First-principles data

At the rVV10 level, trigonal Tl2Al2SeTe3 (space group P3m1, #156) shows a G_VRH of 11.62 GPa, a VRH-averaged elastic modulus E of 30.05 GPa, an elastic tensor component C11 of 48.58 GPa, an elastic tensor component C12 of 18.11 GPa, an elastic tensor component C13 of 12.98 GPa and an elastic tensor component C33 of 35.93 GPa.

At the WC level, hexagonal Ta3AlC2 (tantalum aluminum carbide) (space group P63/mmc, #194) shows a density of electronic states g(E) within roughly 0.4 eV on either side of the Fermi level of 0.195 states/eV per atom.

According to WC, Ca3Y2LuRh6 (space group Cmmm) has a density of electronic states g(E) within roughly 0.4 eV on either side of the Fermi level of 0.408 states/eV per atom.

According to hybrid DFT (HSE06), cubic W-Pt compound WPt3 (space group Pm-3m, #221) has a theoretical energy gap of 0.00 eV.

According to SevenNet-0 (machine-learned potential), rhombohedral Fe-Rh-In compound FeRh2In (space group R-3m, #166) ((0001) biaxial strain, ε = +2%) (remark: not the ground state) has a highest phonon frequency at q = 0 for the cell used in the calculation of 188.8 cm^-1, a total energy per atom referenced to zero strain of 7.887 meV atom⁻¹ and a mean in-plane normal stress in the tension-positive convention of 4.154 GPa.

According to DFT (r2SCAN), CuNi2Co3 (space group P4/mmm) has a cell volume per atom of 10.8 Å3/atom.

According to DFT (r2SCAN), Sc9HfZr2 (space group Immm) has a mean interatomic distance between hafnium and its 12 nearest neighbouring atoms of 3.232 Å.

At the optB88-vdW level, cubic Nb-Ir-Sn compound Nb6IrSn (space group Pm-3, #200) shows a cell volume per atom of 18.0 Å3/atom.

At the hybrid DFT (HSE06) level, cubic Mg-Zr-Ru-Rh compound MgZrRuRh (space group F-43m, #216) shows a minimum optical phonon frequency ω_min at the Γ point (imaginary modes negative) of 181.6 cm^-1.

At the r2SCAN+rVV10 level, MgCdZnS3 (space group P63mc) shows an electron band mass of 0.20 m_e.

At the CHGNet 0.3.0 (machine-learned potential) level, monoclinic PtSi (platinum silicide) (space group C2/m, #12) (remark: doubtful: it relaxed to a cell whose proportions differ from the given one's by over 8%) shows a cell volume per atom of 16.5 Å3/atom. Experiment gives PtSi (Pnma) a volume of 14.95 Å³/atom (diffraction).

According to WC, TiIrP (space group F-43m) has a minimum optical phonon frequency ω_min at the Γ point (imaginary modes negative) of 257.3 cm^-1.

At the r2SCAN+D3(BJ) level, Y2H2SeS3 (space group Pm) (+0.75% uniaxial strain along [010]) shows a total energy per atom referenced to zero strain of 0.290 meV atom⁻¹ and an applied uniaxial stress (σ > 0 for tension) of 0.565 GPa.

At the PBEsol+DMFT level, TaNbMn (space group Ima2) shows a max. long-lived d moment (PM state) of 0.461 Bohr magnetons, a largest unscreened (instantaneous) d-shell local moment of 2.032 Bohr magnetons and a quasiparticle mass enhancement factor m*/m_b of 1.285.

At the DFT-PBEsol level, rhombohedral Ca-Ni-Au compound Ca2Ni3Au (space group R-3m, #166) shows a minimum optical phonon frequency ω_min at the Γ point (imaginary modes negative) of 111.8 cm^-1.

At the DFT (r2SCAN) level, NaCu2VSe4 (space group P-42m) shows an E_f of -0.73 eV atom⁻¹.